Computed values

[HSE06+D3] 3R-MoSe₂, -1% uniaxial strain along [11-20] (remark: without LO-TO splitting): highest zone-center phonon = 372 cm-1 [lab value: MoSe2 (2H, P63/mmc): highest zone-centre phonon 353 cm⁻¹ (few layers, film, 2 layers, 300 K, confocal Raman)]